Calculated properties

* ε-nickel nitride, +1% equibiaxial strain in (10-10): HSE06 cell volume per atom 10 A^3/atom
* B2 RhZr: PET-OMat-S (machine-learned potential) cell volume per atom 18 A^3/atom [observed: volume 17.89 Å³/atom (diffraction)]
* GeH$_3$BrClF (space group Pnma, no. 62): PET-MAD-S 1.6+D3(BJ) (machine-learned potential) cell volume per atom 20 A^3/atom
* W2Cu (space group P63/mmc): PBEsol cell volume per atom 14 A^3/atom
* AgPS$_2$ (space group P4mm, no. 99): GAM cell volume per atom 20 A^3/atom
* AlRh$_3$Ce$_2$ (space group R-3m, no. 166): MACE-MPA-0 (machine-learned potential) cell volume per atom 18 A^3/atom
* Bi$_3$Se$_4$ (space group R-3m, no. 166): rev-vdW-DF2 cell volume per atom 29 A^3/atom [observed: volume 29.67 Å³/atom (diffraction)]
* Ag$_3$Te$_6$BrCl$_2$ (space group P1, no. 1): HSE06 cell volume per atom 30 A^3/atom
* Zr$_2$LaNaO$_6$ (space group P4/mmm, no. 123): r2SCAN cell volume per atom 14 A^3/atom
* FeS (space group P-6m2), at 6 GPa: SevenNet-l3i5 (machine-learned potential) (remark: not the ground state) cell volume per atom 12 A^3/atom [observed: FeS (P-62c) at ambient pressure: volume 15.11 Å³/atom (diffraction)]
* Ga7AsSb6 (space group I-4m2): r2SCAN cell volume per atom 28 A^3/atom
* Ti4AlN3 (space group P63/mmc), +3% biaxial strain in the (10-10) plane: MACE-MPA-0 (machine-learned potential) cell volume per atom 12 A^3/atom [observed: unstrained Ti4AlN3 (P63/mmc): volume 11.33 Å³/atom (diffraction)]
* ZnHg$_2$CdTe$_4$ (space group R3m, no. 160): PET-MAD-S 1.6 (machine-learned potential) cell volume per atom 27 A^3/atom
* Ag$_6$CuCo$_5$ (space group Cmmm, no. 65): HSE06 cell volume per atom 15 A^3/atom
* Sr2MgReO6 (space group I4/m): PET-OMat-S (machine-learned potential) cell volume per atom 13 A^3/atom [observed: Sr2MgReO6 (I4/mmm): volume 12.30 Å³/atom (diffraction)]
* W$_2$Ta$_3$ (space group I4/mmm, no. 139): r²SCAN+SOC cell volume per atom 17 A^3/atom